Calculated properties

RuIrNiAl$_{3}$ in P4mm by r2SCAN+rVV10 → ρλ product along [001] 27.09 10⁻¹⁶ Ω m²
Hf$_{2}$Zr$_{3}$Rh in R$\bar{3}$m by DFT (PBEsol) → volume per atom 20.6 A^3/atom
CuNiSn in P4$_{2}$/mmc by AM05 → calculated band-gap energy 0.00 eV
CoAg3C6P6 in P-31m by DFT (r2SCAN) (remark: doubtful: two programs disagree under PBEsol) → lattice parameter a 7.266 Å
ordered WS$_{1.5}$Te$_{0.5}$ in P3m1, under uniaxial strain of +2% in the [11$\bar{2}$0] direction by rVV10 (remark: without LO-TO splitting) → highest Γ-point phonon frequency 396 cm-1
ordered CdSe$_{0.8}$Te$_{0.2}$ in R3m by r2SCAN-L → volume per atom 30.4 A^3/atom
WTaNbRu$_{3}$ in P4mm by PBEsol+SOC (remark: doubtful: it includes the strain energy of another functional's geometry) → enthalpy of formation -0.06 eV/atom
TaW$_{3}$Mo$_{4}$ in Pmmm, biaxially strained by +1.5% in the (100) plane by HISS → calculated band-gap energy 0.00 eV
Ca$_{2}$Ni$_{3}$As in R$\bar{3}$m, lattice parameters set to Ca$_{2}$Rh$_{3}$As values by WC → D(E) averaged from about 0.2 eV below to about 0.2 eV above E$_{F}$ 0.636 states/eV per atom
BaCuInSn in R3m by DFT (PBEsol) → enthalpy of formation -0.34 eV/atom
ScNi in Pm$\bar{3}$m by DFT (r2SCAN) → volumetric mass density 5.529 g/cm³, mean nearest-neighbour (NN) spacing 2.724 Å, lattice parameter a 3.146 Å, average distance from the Ni site to its 8 nearest neighbors 2.724 Å; vs measured: a = 3.171 Å (diffraction)
CaCuAl in P4/nmm by DFT (PBEsol) → enthalpy of formation -0.26 eV/atom
Hf$_{2}$CdN in Cmcm by PET-OMat-S (machine-learned potential) → K$_{0}$ 128 GPa
AlGaN2 in Cmmm by DFT (LDA) → highest Gamma-point phonon wavenumber of the calculated cell 783.0 cm-1, energy relative to the composition-weighted average of GaN and AlN in their P42/mnm forms 7.016 meV per atom
ScPdIn in Cmcm by DFT (LDA) → enthalpy of formation -0.75 eV/atom
AlFeB2O6 in R-3 by r2SCAN-L (remark: not the ground state) → largest local magnetic moment (spin contribution) 4.063 μ_B
KAlSe$_{2}$ in I4/mcm by DFT (PBEsol) → volumetric mass density 3.660 g/cm³, mean nearest-neighbour (NN) spacing 2.619 Å, lattice parameter a 7.966 Å, unit-cell edge length c 6.406 Å, average distance from the K site to its 10 nearest neighbors 3.353 Å
K$_{2}$TiH$_{6}$ in P$\bar{6}$2m, lattice parameters set to K$_{2}$HfH$_{6}$ values by DFT (r2SCAN) → lowest optical-branch frequency at the BZ center (negative for an imaginary mode) 74.89 cm-1, mean electronic dielectric constant ε$_{∞}$ 4.009, long-wavelength refractive index n$_{∞}$ averaged over polarisation directions 2.002, birefringence (n$_{e}$ − n$_{o}$) 0.448
In2Al2PBi3 in P-4m2 by DFT (LDA) → calculated band-gap energy 0.00 eV
LaInC in P4/nmm by MACE-MPA-0 (machine-learned potential) (remark: doubtful: it relaxed to a cell whose proportions differ from the given one's by over 8%) → volume per atom 24.6 A^3/atom
BeMgZn$_{2}$S$_{4}$ in P$\bar{4}$2m by DFT (r2SCAN) → volume per atom 18.9 A^3/atom
AgAlS$_{2}$ (silver aluminum sulfide) in R3m by DFT (PBEsol) → total energy with respect to the I$\bar{4}$2d structure 43.99 meV per atom
Sr$_{2}$PbSnO$_{6}$ in P2$_{1}$/c by r2SCAN+rVV10 → volume per atom 13.9 A^3/atom
HgTe (mercury telluride) in F$\bar{4}$3m, biaxially strained by -4.5% in the (001) plane by DFT (r2SCAN) → volumetric mass density 7.932 g/cm³, mean nearest-neighbour (NN) spacing 2.822 Å, shortest Te–neighbor distance in the first coordination shell 2.822 Å, longest Te–X distance (X = first-shell neighbor) 2.822 Å, ε$_{zz}$ (z normal to the (001) plane) 6.095 %; vs measured: unstrained HgTe (coloradoite, F-43m): density 8.09 g/cm³ (given as specific gravity of mineral)
ZnGeO3 in Amm2 by hybrid DFT (HSE06) → enthalpy of formation -1.61 eV/atom
KLiBe$_{2}$P$_{2}$ in P$\bar{3}$m1 by DFT (PBEsol) → lowest optical-branch frequency at the BZ center (negative for an imaginary mode) 111.9 cm-1, mean electronic dielectric constant ε$_{∞}$ 7.879, long-wavelength refractive index n$_{∞}$ averaged over polarisation directions 2.807
Li$_{2}$CdGeSe$_{2}$Te$_{2}$ in Fmm2, biaxially strained by -1% in the (010) plane by hybrid DFT (HSE06) → lattice parameter a 8.314 Å, lattice parameter b 8.773 Å, unit-cell edge length c 11.98 Å, volumetric mass density 4.652 g/cm³, mean nearest-neighbour (NN) spacing 2.506 Å, shortest Cd–neighbor distance in the first coordination shell 2.714 Å
Sc$_{2}$SSe$_{2}$ in C2/m by DFT (PBEsol) → K$_{0}$ 56 GPa
InGaZnO$_{4}$ (IGZO) in R3m, pressure: 8 GPa by hybrid DFT (HSE06) → calculated minimum direct band gap 3.163 eV; vs measured: InGaZnO4 (R-3m) at ambient pressure: band gap 3.5 eV (single crystal)
ZnIn2Se4 in P-42m by DFT (LDA) → elastic Debye temperature θ$_{D}$ 222.1 K
PdP$_{2}$O$_{6}$ in Pmna by hybrid DFT (HSE06) → calculated minimum direct band gap 4.077 eV
BaSrAg$_{2}$P$_{2}$ in P$\bar{3}$m1, biaxially strained by -3.6% in the (0001) plane by DFT (r2SCAN) (remark: without LO-TO splitting) → highest Γ-point phonon frequency 275 cm-1